Computed values

hybrid DFT (HSE06) run on cadmium tin sulfide (CdSn2S3) (Imm2), neutral Cd self-interstitial (Cd_i), relative to the pure elements, supercell of 30 atoms (remark: doubtful: it includes the strain energy of another functional's geometry) finished: defect formation energy = 1.2 eV
OFR2 run on Mg-Sc-Cu compound Mg2ScCu (P4mm) finished: density of states within about 0.4 eV of the Fermi level = 0.597 states/eV per atom
DFT (LDA) run on La-Rh-Ga compound LaRh3Ga2 (P6/mmm) finished: density of states within about 0.4 eV of the Fermi level = 0.516 states/eV per atom
DFT (r2SCAN) run on LaTaN2O(0 1 0) (Pbcm), film 11.2 angstroms in thickness finished: surface energy = 1.4 J/m2
r2SCAN-L run on Au (Im-3m), Rh substituting for Au, 1 in 32 finished: substitution energy = 0.6 eV
DFT (r2SCAN) run on Ag-Cu-Au-Sn compound AgCu2AuSn2 (Cmcm), (0 1 0) face, film 6.3 angstroms in thickness finished: surface energy = 0.6 J/m2
hybrid DFT (HSE06) run on NiGeO3(11-20) (R-3), film 9.9 angstroms in thickness finished: mean distance to the nearest neighbour = 1.858 Å, distance between the film's outermost nuclei = 9.470 Å, shortest distance between two atoms = 1.722 Å
hybrid DFT (HSE06) run on Co-Pd-Ni compound Co3Pd2Ni3 (P3m1), Ag-on-Ni substitution (AgNi) (site 3 of 3), Ag doping level: 16.7% (remark: doubtful: the cell isn't fully relaxed) finished: density of states within about 0.4 eV of the Fermi level = 0.391 states/eV per atom, spin polarisation near the Fermi level = -37.06 %, net spin moment of the cell = 17.5 μB, largest spin moment on one atom = 2.239 μB
vdW-DF-cx run on In4AsSb3 (Pm), neutral Sb-site vacancy (VSb) (site 3 of 3), relative to the pure elements, supercell of 32 atoms (remark: doubtful: it includes the strain energy of another functional's geometry) finished: defect formation energy = 1.7 eV
rMS-RPBEl run on Ca-Au-Ag-Al compound CaAu2AgAl2 (P-3m1), (11-20) face, film 6.6 angstroms in thickness finished: work function = 4.1 eV
PET-OMat-S (machine-learned potential) run on YAgAl4Ge2 (R-3m), Cu substituting for Ag, 1 in 4 finished: substitution energy = -0.7 eV
hybrid DFT (HSE06) run on CdZn2S2Se (R3m), (11-20) surface, 7.9 Å film finished: computed band gap = 3.0 eV
DFT (r2SCAN) run on PdSe2 (Pa-3), (001) surface, 6.2 Å film (remark: doubtful: the gap is so narrow that the bands may be crossed or inverted) finished: computed band gap = 0.1 eV; vs measured: bulk PdSe2 (Pbca): band gap 0.4 eV (powder, resistivity)
EAM (force field) run on Co-Pt-Cu compound Co4Pt5Cu (P4/mmm), (1 0 1) face, film 10.6 angstroms in thickness finished: surface energy = 2.6 J/m2
EV93 run on YMo2W2Cu3O12 (C2/m) finished: net moment = 0.2 μB/atom
hybrid DFT (HSE06) run on hafnium niobium boride (HfNb2B4) (Immm), (1 0 0) face, film 7.9 angstroms in thickness finished: work function = 4.0 eV
DFT (LDA) run on L12 YbIn3(1 1 1), film 13.2 angstroms in thickness finished: work function = 4.0 eV
MACE-MPA-0 (machine-learned potential) run on Nb-Ru-Zn compound Nb4Ru5Zn (P4/mmm), (1 1 0) face, film 8.9 angstroms in thickness finished: surface energy = 1.8 J/m2
DFT (r2SCAN) run on Hf2SnSe6, neutral Se-on-Sn antisite in a sheet, 36-atom cell finished: ionization energy = 6.3 eV
DFT (PBEsol) run on Pt-Ni-Ga compound Pt2Ni8Ga (C2/m), (0 0 1) face, film 10.9 angstroms in thickness finished: net moment = 0.4 μB/atom
hybrid DFT (HSE06) run on zirconium titanium niobium nitride (ZrTi2NbN4) (P4mm), Hf-on-Ti substitution (HfTi) (site 1 of 2), site fraction 1/8 finished: density of states within about 0.4 eV of the Fermi level = 0.338 states/eV per atom
DFT (PBEsol) run on PbMn2Br6, Cl substituting for Br (next to 3 Mn) in a sheet, 1 in 18 finished: net spin moment of the cell = 30 μB, largest spin moment on one atom = 4.486 μB
DFT (r2SCAN) run on indium gallium oxide (InGaO3) (P61) finished: energy of formation = -1.8 eV/atom
DFT (r2SCAN) run on iridium cobalt germanide (IrCoGe4) (P4/mmm), (1 0 1) face, film 6.6 angstroms in thickness finished: mean distance to the nearest neighbour = 2.424 Å, distance between the film's outermost nuclei = 4.860 Å, shortest distance between two atoms = 2.386 Å